Calculated properties

| crystal | symmetry | case | method | polycrystalline P-wave velocity [km s⁻¹] | transverse elastic wave velocity in the polycrystal [km s⁻¹] | elastic-constant Debye temperature T_D [K] | measured |
|---|---|---|---|---|---|---|---|
| Cd3Pd | Pm-3m | in the unit cell of ZrCd3 | PET-MAD-S 1.6 (machine-learned potential) | 2.715 | 1.165 | 142.0 | - |
| fcc Ru | - | - | GFN1-xTB (tight binding) | 5.901 | 3.554 | 485.0 | Ru (P63/mmc): transverse speed of sound 3.93 km/s (single crystal, 295 K), Debye temperature 600 K (0 K); Ru (hcp, P63/mmc): longitudinal speed of sound 6530 m/s (293 K) |
| RbOs2Se6 | Fd-3m | - | MACE-MPA-0 (machine-learned potential) | 3.074 | 1.584 | 173.9 | - |
| B2 ZnY | Pm-3m | - | SevenNet-0 (machine-learned potential) | 3.966 | 1.908 | 224.6 | Debye temperature 307 K (from the elastic constants, on a single crystal) |